| Compound | Symmetry | Method | Volume [Å³/atom] | expt. |
|---|---|---|---|---|
| cubic CdSe | F-43m | SevenNet-0 (machine-learned potential) | 30.0 | CdSe (P63mc): volume 28.05 Å³/atom (diffraction) |
| Y<sub>3</sub>TaO<sub>7</sub> | Cmcm | GGA-PBE | 13.4 | Y3TaO7 (C2221): volume 13.17 Å³/atom (diffraction) |
| V<sub>6</sub>BiSb<sub>3</sub> | R3m | DFT-LDA | 17.2 | - |
| PtNiSi | F-43m | SevenNet-l3i5 (machine-learned potential) | 14.1 | - |
| PtCuAl<sub>4</sub> | I422 | EAM (force field) | 16.2 | - |
| RbCd<sub>3</sub>HgAs<sub>3</sub> | Pmm2 | MACE-MPA-0 (machine-learned potential) | 28.3 | - |
| LuAlO<sub>3</sub> | R32 | GGA-PBE | 11.1 | - |
| YCu<sub>2</sub>Er | Fm-3m | GGA-PBEsol | 19.9 | - |
| cubic Na<sub>3</sub>SbSe<sub>4</sub> | - | GGA-PBEsol | 25.4 | volume 26.38 Å³/atom (diffraction) |
| TiW | Cmmm | SevenNet-l3i5 (machine-learned potential) | 16.2 | - |
| Al<sub>4</sub>BSbAs<sub>4</sub> | Imm2 | SevenNet-0 (machine-learned potential) | 22.3 | - |
| SnSi<sub>5</sub>Ge<sub>3</sub>C<sub>3</sub> | Pm | GFN1-xTB (tight binding) | 17.2 | - |
| ordered Sn<sub>0.5</sub>Ge<sub>0.5</sub>Se | Pmc2<sub>1</sub> | DFT-LDA | 23.7 | - |
| ZrTiO4 | P21/m | GGA-PBE | 11.2 | - |
| Pt<sub>6</sub>GeGa<sub>2</sub> | P-6 | PET-MAD-S 1.6 (machine-learned potential) | 15.4 | - |
| Mn2P | P-62m | GGA-PBEsol | 11.1 | volume 12.26 Å³/atom (diffraction) |